First-principles data

formula & symmetry & system & functional & remark & highest Γ-point phonon frequency [cm-1] & observed \\
\hline
zinc-blende BeS & F-43m & +3% isotropic strain within the (001) plane & GGA-PBEsol & without LO-TO splitting & 551 & - \\
MoPt2-type VPt2 & - & -2.25% biaxial strain parallel to (010), zero out-of-plane strain & SG4 & without LO-TO splitting & 262 & - \\
In2AlN2Sb & P3m1 & - & GGA-PBEsol & without LO-TO splitting & 764 & - \\
SiSe2 & P6_322 & - & HSE & without LO-TO splitting & 457 & SiSe2 (bulk chain structure of edge-sharing tetrahedra, Ibam): highest zone-centre phonon = 515 cm⁻¹ (Raman) \\
AgCdPO4 & I-4 & in the NaCdPO4 lattice & GGA-PBEsol & without LO-TO splitting & 988 & - \\
Cs4KCuO2Te & P4/mmm & on the lattice of Cs4KCuO2Se & r²SCAN & without LO-TO splitting & 626 & - \\
Ga3TeSe2 & Cm & -1% biaxial strain in the (001) plane & r²SCAN+D3(BJ) & without LO-TO splitting & 304 & - \\
ZrTi2VGe2 & P4mm & - & PET-OMat-S (machine-learned potential) & without LO-TO splitting & 329 & - \\